Calculated properties

Al2 C1 Y6 (space group Fm-3m)
functional: revTPSS
remark: doubtful: it includes the strain energy of another functional's geometry
ΔHf: -0.37 eV per atom

Au2TiSe3 (space group Imm2)
functional: MS2
ΔHf: -0.34 eV per atom

Ca1 Mg2 S3 (space group P-3m1)
functional: OFR2
ΔHf: -1.79 eV per atom

Ga2AsBi (space group I-42d)
functional: r2SCAN meta-GGA
ΔHf: -0.21 eV per atom

HfSiO4 (space group P21/m)
functional: DFT-LDA
ΔHf: -3.34 eV per atom
experiment: HfSiO4 (I41/amd): formation enthalpy -2050 kJ/mol (powder, 298 K, drop solution calorimetry)

Be2 Mg1 S1 Se3 Zn1 (space group Cm)
functional: r²SCAN+D3(BJ)-ATM
ΔHf: -1.04 eV per atom

Hf3 Nb1 Pd8 (space group Immm)
functional: DFT (PBEsol)
ΔHf: -0.71 eV per atom

KRb2Ag3Sb2 (space group R-3m)
functional: WC
remark: doubtful: it includes the strain energy of another functional's geometry
ΔHf: -0.29 eV per atom

Zr3Se5Te (space group P3m1)
functional: vdW-DF-cx
remark: doubtful: it includes the strain energy of another functional's geometry
ΔHf: -1.34 eV per atom

S2 Se4 Ti3 (space group P3m1)
functional: r²SCAN+D3(BJ)
ΔHf: -1.40 eV per atom

Al1 Zn3 (space group R-3m)
functional: HSE06 hybrid DFT
remark: doubtful: it relaxed to a cell whose proportions differ from the given one's by over 8%
ΔHf: 0.04 eV per atom

In2 N7 Sc4 Y1 (space group R3m)
functional: DFT-LDA
remark: doubtful: it includes the strain energy of another functional's geometry
ΔHf: -1.64 eV per atom

Mg2 Si1 Te4 (space group I-42m)
functional: DFT (PBEsol)
ΔHf: -0.44 eV per atom

N3 Nb3 Sb1 Ta1 (space group Cm)
functional: PET-OMAD-S (machine-learned potential)
ΔHf: -0.70 eV per atom

SrPdF6 (space group Fm-3m)
functional: DFT-LDA
remark: doubtful: it includes the strain energy of another functional's geometry
ΔHf: -2.44 eV per atom

Mo3 W5 (space group Cmmm)
functional: PET-OMat-S (machine-learned potential)
ΔHf: -0.01 eV per atom

MgBi2O6 (space group P-31m)
functional: DFT (PBEsol)
ΔHf: -1.26 eV per atom

Ga4 N1 P2 Sb1 (space group P-4m2)
functional: DFT (PBEsol)
ΔHf: -0.14 eV per atom

Ge2 Sn1 (space group Imm2)
functional: HSE06 hybrid DFT
ΔHf: 0.04 eV per atom

cubic CsVF3
functional: HSE06 hybrid DFT
ΔHf: -3.09 eV per atom

Al1 H2 K1 (space group Cmcm)
functional: r2SCAN meta-GGA
ΔHf: -0.25 eV per atom

F6 Sr1 Zn2 (space group P-31m)
functional: SevenNet-0 (machine-learned potential)
ΔHf: -2.84 eV per atom

Ag1 Rh1 Se2 (space group R3m)
functional: PET-OMAD-S (machine-learned potential)
ΔHf: -0.20 eV per atom

scheelite LuNbO4
functional: DFT (PBEsol)
ΔHf: -3.20 eV per atom